DFT results

compound	space group	system	experimental value	method	remark	result
ZnAs2	P43212	(001) surface, 9.7 Å film	bulk ZnAs2 (P21/c): band gap = 1.05 eV (a direct gap, at an unstated temperature, from exciton absorption spectra)	PBEsol	-	calculated band-gap energy 1.0 eV
SbBO3	P-1	2D sheet, N = 4 layers	-	rVV10	-	IP 5.9 eV
α-lithium metaaluminate	-	-	LiAlO2 (P41212): volume = 10.43 Å³/atom (345 K, diffraction)	PBEsol	-	average volume per atom 8 Å³ per atom
CrTiCN	P4mm	-	-	r2SCAN	doubtful	average volume per atom 9 Å³ per atom
IrPtNi2Al4	Cm	Pd substituting for Ni (next to 8 Al, 4 Ir, 1 Ni and 1 Pt), 1 in 8	-	SCAN+rVV10	-	mean density of states in a window of roughly ±0.4 eV centred on EF 0.409 states/eV per atom
Zr2BN	Cmcm	(100) surface plane, 8.3 Å thin film	-	r2SCAN	-	mean density of states in a window of roughly ±0.2 eV centred on EF 0.445 states/eV per atom
PdTl2F6	Fm-3m	(110) surface plane, 9.0 Å thin film	-	HSE03	-	IP 8.3 eV
Mg2MnI3Br3	P1	-	-	r2SCAN+rVV10	doubtful	directionally averaged hole effective mass (harmonic mean) 1.012 m0
AuAg4Zn4	I4/mmm	-	-	PBEsol	-	mean density of states in a window of roughly ±0.2 eV centred on EF 0.280 states/eV per atom
La2PtGa	P21/m	(100) surface plane, 5.7 Å thin film	-	r2SCAN	-	surface formation energy 0.8 J/m^2
La6As2SeS3	C2/m	neutral lanthanum-site vacancy (V_{La}) (next to 2 As, 3 S and 1 Se), 36-site supercell, all Δμ = 0 relative to the elemental phases	-	SevenNet-0 (machine-learned potential)	-	formation enthalpy 2.7 eV
Ca2Pt7GaSi3	I-4m2	La substituting for Ca, 1 in 4	-	HSE06	-	mean density of states in a window of roughly ±0.4 eV centred on EF 0.260 states/eV per atom